{"compound": "beta-trisilicon tetranitride", "system": "O at the N position (site 2 of 2), 1 in 24", "experimental value": "undoped Si3N4 (amorphous): band gap 5.0 eV (approximate value)", "method": "DFT (PBE)", "theoretical widest gap near the Fermi level [eV]": 4.032, "theoretical gap between filled and empty levels [eV]": 0.000}
{"compound": "HfZrSiGeO8", "space_group": "I-4m2", "system": "neutral O vacancy (next to 1 Si), 36-atom cell", "method": "HSE06@PBE", "theoretical widest gap near the Fermi level [eV]": 3.703, "theoretical gap between filled and empty levels [eV]": 3.703}
{"compound": "PbBr2", "space_group": "P3m1", "system": "neutral Pb interstitial, 36-atom cell", "experimental value": "undoped PbBr2 (Pnma): band gap 4.1 eV (8 K, two-photon excitation spectroscopy)", "method": "HSE03", "theoretical widest gap near the Fermi level [eV]": 1.888, "theoretical gap between filled and empty levels [eV]": 1.095}
{"compound": "scheelite SrWO4", "space_group": "I41/a", "method": "AM05", "theoretical widest gap near the Fermi level [eV]": 4.409, "theoretical gap between filled and empty levels [eV]": 4.409}
{"compound": "Al₂B₃N₅", "space_group": "R3m", "method": "HSE06+D3(BJ)", "theoretical widest gap near the Fermi level [eV]": 4.067, "theoretical gap between filled and empty levels [eV]": 4.067}
{"compound": "SrLa2S2Se2", "space_group": "Cc", "system": "P substituting for S (site 1 of 2), 25% P", "method": "PW91", "remark": "doubtful", "theoretical widest gap near the Fermi level [eV]": 0.867}
{"compound": "ordered Cd₀.₅Hg₀.₅S", "space_group": "R3m", "method": "HSE06 hybrid DFT", "theoretical widest gap near the Fermi level [eV]": 1.225, "theoretical gap between filled and empty levels [eV]": 1.225}
{"compound": "Suzuki-type Li₆VCl₈", "system": "neutral Cl monovacancy (5-fold site), 30-atom cell", "method": "DFT-LDA", "theoretical widest gap near the Fermi level [eV]": 3.173, "theoretical gap between filled and empty levels [eV]": 0.711}
{"compound": "Ba₂SrTi₃O₉", "space_group": "P4mm", "system": "neutral Ti monovacancy (site 1 of 3), 30-atom cell", "method": "HSE06 hybrid DFT", "theoretical widest gap near the Fermi level [eV]": 1.020, "theoretical gap between filled and empty levels [eV]": 0.000, "net spin moment of the cell [μB]": 4, "largest spin moment on one atom [μB]": 0.638}
{"compound": "sillimanite (Al₂SiO₅)", "space_group": "Pnma", "system": "Cr at the Si position, 1 in 4", "experimental value": "undoped Al2SiO5 (Pnma): band gap 9.1 eV (single crystal, XPS valence edge plus core-level electron energy loss onset)", "method": "DFT (PBE)", "remark": "doubtful", "theoretical widest gap near the Fermi level [eV]": 1.491}
{"compound": "AlGaCl6", "system": "Pb substituting for Ga in a sheet, 1 in 4", "method": "r2SCAN meta-GGA", "theoretical widest gap near the Fermi level [eV]": 2.797, "theoretical gap between filled and empty levels [eV]": 0.335}
{"compound": "wurtzite cadmium monosulfide", "system": "Sb at the Cd position, 12.5% Sb", "experimental value": "undoped CdS (P63mc): band gap 2.42 eV", "method": "DFT (PBEsol)", "theoretical widest gap near the Fermi level [eV]": 1.100, "theoretical gap between filled and empty levels [eV]": 0.000}
{"compound": "K2MgH4", "space_group": "I4/mmm", "system": "O substituting for H (2-fold site), under +3.6% of biaxial strain in the (001) plane, 12.5% O", "method": "DFT (PBEsol)", "theoretical widest gap near the Fermi level [eV]": 3.165, "theoretical gap between filled and empty levels [eV]": 0.000}
{"compound": "HfSnO₄", "space_group": "P4̄2₁m", "system": "Ge at the Hf position, 1 in 4", "method": "HSE06 hybrid DFT", "theoretical widest gap near the Fermi level [eV]": 3.812, "theoretical gap between filled and empty levels [eV]": 3.812}
{"compound": "WSeTe", "space_group": "P6̄m2", "method": "rev-vdW-DF2", "theoretical widest gap near the Fermi level [eV]": 0.650, "theoretical gap between filled and empty levels [eV]": 0.650}
{"compound": "Cd₂MnS₃", "space_group": "P3m1", "system": "Cl at the S position (next to 3 Cd and 1 Mn), 1 in 12", "method": "r²SCANh", "remark": "not the ground state; doubtful: the moment doesn't fit the electron count, so bands are partly filled on this k-mesh", "theoretical widest gap near the Fermi level [eV]": 1.212, "theoretical gap between filled and empty levels [eV]": 0.000, "net spin moment of the cell [μB]": 19.5, "largest spin moment on one atom [μB]": 4.482}
{"compound": "Zr3Ge3N8", "space_group": "C2", "system": "neutral Ge vacancy (site 2 of 2), 28-atom cell", "method": "HSE06@PBE", "remark": "doubtful", "theoretical widest gap near the Fermi level [eV]": 1.404}
{"compound": "ordered Sn₀.₅Si₀.₅C", "space_group": "P3m1", "method": "HSE06 hybrid DFT", "theoretical widest gap near the Fermi level [eV]": 1.855, "theoretical gap between filled and empty levels [eV]": 1.855}
{"compound": "t-elemental selenium", "system": "substitutional Te impurity, 1 in 27", "experimental value": "undoped Se (hexagonal, P3121): band gap 1.77 eV", "method": "HSE06@PBE", "theoretical widest gap near the Fermi level [eV]": 0.835, "theoretical gap between filled and empty levels [eV]": 0.835}
{"compound": "2H-tungsten(IV) sulfide", "system": "neutral S monovacancy, 24-atom cell", "experimental value": "undoped WS2 (2H, P63/mmc): band gap 1.3 eV (bulk)", "method": "optB88-vdW", "theoretical widest gap near the Fermi level [eV]": 0.399, "theoretical gap between filled and empty levels [eV]": 0.399}
{"compound": "ordered In₀.₅Al₀.₅N", "space_group": "I4̄2d", "experimental value": "In0.5Al0.5N (alloy, wurtzite, P63mc): optical gap 2.56 eV (film, sputtered on sapphire, degenerate n-type 10^20-10^21 cm-3, Burstein-Moss shifted)", "method": "DFT (PBE)", "theoretical widest gap near the Fermi level [eV]": 1.415, "theoretical gap between filled and empty levels [eV]": 1.415}
{"compound": "Ta2O5", "space_group": "Cmmm", "system": "under +0.8% of biaxial strain in the (001) plane", "experimental value": "unstrained Ta2O5 (phase not stated): band gap 4.0 eV", "method": "DFT (PBE)", "theoretical widest gap near the Fermi level [eV]": 2.195, "theoretical gap between filled and empty levels [eV]": 2.195}
{"compound": "ordered Ge₀.₃₇₅Si₀.₆₂₅", "space_group": "R3m", "method": "PBE0", "theoretical widest gap near the Fermi level [eV]": 1.799, "theoretical gap between filled and empty levels [eV]": 1.799}
{"compound": "Ge₉Si₅", "space_group": "Cm", "system": "neutral Ge antisite on the Si site (site 2 of 5), 42-atom cell", "method": "HSE06@PBE", "remark": "doubtful: the k-points may have missed a band edge, or a crossing of bands", "theoretical widest gap near the Fermi level [eV]": 1.053, "theoretical gap between filled and empty levels [eV]": 1.053}
{"compound": "rhombohedral barium metatitanate", "system": "neutral O monovacancy, 35-atom cell", "experimental value": "undoped BaTiO3 (tetragonal, P4mm): band gap 3.2 eV (approximate)", "method": "DFT (PBEsol)", "theoretical widest gap near the Fermi level [eV]": 2.074, "theoretical gap between filled and empty levels [eV]": 0.000}
{"compound": "AlB₂P₃", "space_group": "P3m1", "system": "neutral B antisite on the P site (next to 4 B), 24-atom cell", "method": "mBJ", "theoretical widest gap near the Fermi level [eV]": 0.717, "theoretical gap between filled and empty levels [eV]": 0.000}
{"compound": "ordered Mg₀.₂₅Zn₀.₇₅S", "space_group": "Pm", "system": "As at the S position (site 1 of 4), 1 in 16", "experimental value": "Mg0.25Zn0.75S (alloy, P63mc): band gap 3.95 eV (film, 300 K, optical transmission)", "method": "revTPSS", "theoretical widest gap near the Fermi level [eV]": 1.963, "theoretical gap between filled and empty levels [eV]": 0.242}
{"compound": "chalcopyrite magnesium silicon nitride", "space_group": "I4̄2d", "system": "neutral N monovacancy, 32-atom cell", "experimental value": "undoped MgSiN2 (wurtzite-type superstructure, orthorhombic, Pna21): band gap 5.6 eV (powder, X-ray absorption and emission spectroscopy)", "method": "PBE+D4", "theoretical widest gap near the Fermi level [eV]": 1.837, "theoretical gap between filled and empty levels [eV]": 0.000}
{"compound": "ordered Ga₁.₅Al₀.₅O₃", "space_group": "R3", "system": "neutral Ga monovacancy (site 3 of 3), 40-atom cell", "experimental value": "Ga1.5Al0.5O3 (alloy, monoclinic beta, C2/m): band gap 5.15 eV (film, XPS energy loss onset)", "method": "AM05", "theoretical widest gap near the Fermi level [eV]": 3.089, "theoretical gap between filled and empty levels [eV]": 0.000}
{"compound": "ordered Ge₀.₂₅Si₀.₇₅O₂", "space_group": "Pmmm", "method": "HSE06@PBE", "theoretical widest gap near the Fermi level [eV]": 5.978, "theoretical gap between filled and empty levels [eV]": 5.978}
{"compound": "Ga₃PO₇", "space_group": "R3m", "system": "neutral O interstitial, 33-atom cell", "method": "HSE06@PBE", "theoretical widest gap near the Fermi level [eV]": 4.347, "theoretical gap between filled and empty levels [eV]": 4.347}
{"compound": "In2Al3As5", "space_group": "C2", "system": "Ga substituting for Al (site 1 of 2), 1 in 9", "method": "HSE06@PBE", "theoretical widest gap near the Fermi level [eV]": 1.347, "theoretical gap between filled and empty levels [eV]": 1.347}